Computed values

Formula; Space group; System; Functional; Remark; Result; expt.
FeSb2; Pnnm; -; GGA-PBE; -; magnetic moment 0.31 Bohr magnetons per atom; -
SnCdSeTe; R3m; in the unit cell of SnGeSeTe; GGA-PBEsol; -; average DOS within approximately ±0.2 eV of the Fermi level 0.150 states/eV per atom; -
tantalum pentoxide; Cmmm; ε_biax = -0.5% in the (001) plane; GGA-PBEsol; without LO-TO splitting; maximum zone-center phonon frequency (no LO-TO splitting) 878 cm-1; -
CdMnSe2; R-3m; -; GGA-PBEsol; -; calculated band-gap energy 0.00 eV; -
Hf3Zr2CN4; R3m; -; PET-OMat-S (machine-learned potential); -; E_form -1.68 eV/atom; -
wurtzite gallium nitride; -; ε_biax = +1.5% in the (11-20) plane; PBE+D3(BJ); -; calculated band-gap energy 1.59 eV; unstrained GaN (2H, P63mc): band gap = 3.44 eV (direct)
PbSi2C3; Imm2; +1.6% [010] uniaxial strain; PET-MAD-S 1.6+D3(BJ) (machine-learned potential); -; "ΔE vs. the undeformed cell 3.366 meV atom⁻¹; uniaxial tensile stress (negative in compression) 5.352 GPa"; -
TiNiSi2; P4/mmm; ε_biax = -0.75% in the (110) plane; GGA-PBEsol; -; cell volume per atom 12.3 Å3/atom; -
Pb2TiSnO6; Pmm2; -; MS2; -; calculated minimum vertical band gap 2.444 eV; -
ScTaNb2Mn2; Imm2; ε_biax = -1% in the (001) plane; RPBE; -; average DOS within approximately ±0.2 eV of the Fermi level 0.703 states/eV per atom; -
MgCuSSe; P3m1; -; MACE-MPA-0 (machine-learned potential); -; lowest ω_opt(Γ) (< 0 if imaginary) 57.64 cm-1; -
cubic perovskite lead metastannate; -; -; HSE06@PBE; doubtful: the step to a band edge, which was taken from another method's bands, may not hold here; calculated band-gap energy 3.02 eV; PbSnO3 (Fd-3m): band gap = 2.8 eV (powder, UV-vis diffuse reflectance)
In6Se7; P2_1/m; -; PET-OMat-S (machine-learned potential); without LO-TO splitting; maximum zone-center phonon frequency (no LO-TO splitting) 203 cm-1; -
HfSiC2; P3m1; -2% [0001] uniaxial strain; GGA-PBE; -; directional harmonic mean hole mass ⟨1/m_h*⟩⁻¹ 1.976 m0; -
Heusler VFe2Al; -; -; GGA-PBE; doubtful; average DOS within approximately ±0.2 eV of the Fermi level 0.091 states/eV per atom; -
2H-SiGe; -; -; PET-MAD-S 1.6 (machine-learned potential); -; "Voigt–Reuss–Hill shear modulus 49.00 GPa; polycrystalline Young's modulus (Hill) 122.1 GPa; relative energy E_rel (reference: P-3m1 structure) 3.90 meV atom⁻¹"; -
Ge2Au2Te5; P-3m1; in the unit cell of Ge2Ga2Te5; LDA; doubtful; average DOS within approximately ±0.2 eV of the Fermi level 0.540 states/eV per atom; -
PbCdSe2; P4/mmm; at 1.5 GPa; r²SCAN; -; cell volume per atom 25.7 Å3/atom; -
zinc-blende ZnS; F-43m; -; PET-MAD-S 1.6 (machine-learned potential); -; "Voigt–Reuss–Hill shear modulus 34.33 GPa; polycrystalline Young's modulus (Hill) 89.39 GPa; C11 103.0 GPa; C12 61.26 GPa; C44 47.96 GPa"; shear modulus = 31.5 GPa (cubic), Young's modulus = 74.5 GPa (Cleartran grade), C11 = 107.9 GPa (cubic, single crystal, 298 K), C12 = 65 GPa (cubic, single crystal), C44 = 46.2 GPa (cubic ZnS structure)
Al2SeS; P3m1; ε_biax = +4.5% in the (0001) plane; r²SCAN+D3(BJ); -; relative change in the (0001) interplanar spacing -2.640 %; -
TaNb2P3; Cm; -3% uniaxial strain along [010]; MACE-MPA-0+D3(BJ) (machine-learned potential); -; cell volume per atom 14.9 Å3/atom; -
Cs4Au6S5; P31m; -1% [11-20] uniaxial strain; HSE06@PBE; -; calculated minimum vertical band gap 3.156 eV; -
Sn2WSiO8; R3m; at 2 GPa; GGA-PBEsol; -; cell volume per atom 25.8 Å3/atom; -
Al2PAs; P3m1; -; GGA-PBEsol; -; static k value 11.1; -